| formula | space group | case | observed | functional | remark | result |
|---|---|---|---|---|---|---|
| 1T-PtSe2 | - | -0.75% biaxial strain in the (0001) plane | unstrained PtSe2 (P-3m1): volume = 20.18 Å³/atom (diffraction) | LDA | - | mean atomic volume 19.1 A^3/atom |
| Sr2ScNbO6 | P4/mmm | - | - | TPSS | doubtful: it includes the strain energy of another functional's geometry | E_f -3.06 eV atom⁻¹ |
| AlInGa2O6 | P-3m1 | - | - | HSE06@PBE | - | theoretical E_g 3.79 eV |
| BaAlGeH | P3m1 | on the lattice of SrAlGeH | - | RPBE | - | theoretical minimum vertical band gap 1.248 eV |
| NiAs-type NiTe | - | - | - | MS2 | doubtful | electronic DOS in a window of about ±0.2 eV centered on the Fermi energy 0.517 states/eV per atom; average v_F 5.273 10⁵ m/s |
| LiZnF3 | Pnma | - | - | PBEsol | without LO-TO splitting | highest Γ-point phonon frequency 500 cm^-1 |
| Ba2TiOF6 | Cc | +1.5% uniaxial strain along [010] | unstrained Ba2TiOF6 (Cc): volume = 15.49 Å³/atom (diffraction) | PET-OMat-S (machine-learned potential) | - | mean atomic volume 16.2 A^3/atom |
| gamma-Si3N4 | - | - | Si3N4 (P63/m): electronic permittivity = 4; Si3N4 (amorphous): refractive index = 2.05 | PBE | - | lowest optical-branch frequency at the BZ center (negative for an imaginary mode) 304.6 cm^-1; ⟨ε_∞⟩ 5.293; isotropically averaged refractive index n(λ → ∞) 2.300; optical anisotropy Δn (n_e − n_o) 0.000 |
| TiO2 | Pbcn | on the lattice of GeO2 | TiO2 (Pbcn): band gap = 3.18 eV (powder, nanostructure, valence-loss EELS and UV-VIS diffuse reflectance) | PBEsol | - | theoretical E_g 2.68 eV |
| Mg2AsI | P3m1 | -2.25% biaxial strain in the (10-10) plane, other dimensions held | - | PBE | - | strain energy 9.059 meV atom⁻¹; ⟨σ_∥⟩ (tension positive) -2.471 GPa |
| PbZnSeTe | R3m | on the lattice of CdZnSeTe | - | PBE | - | theoretical E_g 0.37 eV |
| rock-salt InN | Fm-3m | - | - | PBEsol | - | electronic DOS in a window of about ±0.2 eV centered on the Fermi energy 0.021 states/eV per atom; G_H 104.8 GPa; Young's modulus (Voigt–Reuss–Hill average) 263.2 GPa; single-crystal elastic constant C11 287.9 GPa; single-crystal elastic constant C12 124.9 GPa; single-crystal elastic constant C44 124.1 GPa |
| LuGaAl2O6 | Cm | - | - | MACE-MPA-0 (machine-learned potential) | - | E_f -2.99 eV atom⁻¹ |
| Na6CS | P-6m2 | - | - | PET-MAD-S 1.6 (machine-learned potential) | - | lowest optical-branch frequency at the BZ center (negative for an imaginary mode) -115.5 cm^-1 |
| NbRe2 | I4/mmm | - | - | optB88-vdW | - | electronic DOS in a window of about ±0.2 eV centered on the Fermi energy 0.828 states/eV per atom; G_H 122.8 GPa; Young's modulus (Voigt–Reuss–Hill average) 323.6 GPa; single-crystal elastic constant C11 448.4 GPa; single-crystal elastic constant C12 223.1 GPa; single-crystal elastic constant C13 215.9 GPa |
| cementite (Fe3C) | Pnma | -1% uniaxial strain along [001] | unstrained Fe3C (Pnma): volume = 9.68 Å³/atom (220 K, diffraction) | SevenNet-0 (machine-learned potential) | - | mean atomic volume 9.4 A^3/atom |
| ZrCoP | F-43m | - | - | PBEsol | - | hole conductivity effective mass (directional harmonic mean) 1.223 mₑ |
| Ni8Ge3Si5 | Pm | - | - | PBEsol | - | E_f -0.50 eV atom⁻¹ |
| LaYAl2O6 | P4/mmm | - | - | PBE | - | mean atomic volume 10.7 A^3/atom |
| HfZr3Mo2N6 | P-3m1 | - | - | PBEsol | - | electronic DOS in a window of about ±0.4 eV centered on the Fermi energy 0.419 states/eV per atom |
| TiCl4 | P2/c | -1.6% biaxial strain in the (001) plane | - | LDA | - | theoretical minimum vertical band gap 2.340 eV |
| GeSn2N4 | P21/m | -2% uniaxial strain along [001] | - | PBEsol | - | theoretical E_g 0.59 eV |
| rock-salt HfN | Fm-3m | - | - | PBE | without LO-TO splitting | highest Γ-point phonon frequency 490 cm^-1 |
| PbNi2O3 | Cmmm | - | - | TPSS | - | electronic DOS in a window of about ±0.2 eV centered on the Fermi energy 0.483 states/eV per atom; spin polarisation in the vicinity of the Fermi level -42.47 %; maximum local spin moment 0.507 Bohr magnetons |
| LiLaTi2O6 | I-42m | - | - | MACE-MPA-0 (machine-learned potential) | without LO-TO splitting | highest Γ-point phonon frequency 808 cm^-1 |
| Pb2SnSeTe2 | Imm2 | +1.6% biaxial strain in the (010) plane | - | PBEsol | - | mean atomic volume 31.9 A^3/atom |
| CsPtNiF6 | Imma | - | - | PBE+U | - | net spin moment 0.19 μB per atom |
| rock-salt ZrC | Fm-3m | - | - | PBE+SOC | - | electronic DOS in a window of about ±0.2 eV centered on the Fermi energy 0.150 states/eV per atom; average v_F 5.405 10⁵ m/s |
| HfTiO4 | I-4m2 | - | HfTiO4 (orthorhombic, Pbcn): optical gap = 3.42 eV (film, annealed, indirect allowed transition, XPS Hf:Ti 0.38:0.62, optical absorption) | PBE | - | theoretical E_g 2.24 eV |
| Sr4RhSbO8 | C2/m | - | - | MACE-MPA-0 (machine-learned potential) | without LO-TO splitting | highest Γ-point phonon frequency 669 cm^-1 |
| W4MnFeB4 | P4/m | - | - | r2SCAN | doubtful: it includes the strain energy of another functional's geometry | E_f -0.38 eV atom⁻¹ |
| t-HfO2 | - | +2% uniaxial strain along [001] | unstrained HfO2 (P21/c): volume = 11.53 Å³/atom (diffraction) | PET-OMat-S (machine-learned potential) | - | mean atomic volume 11.4 A^3/atom |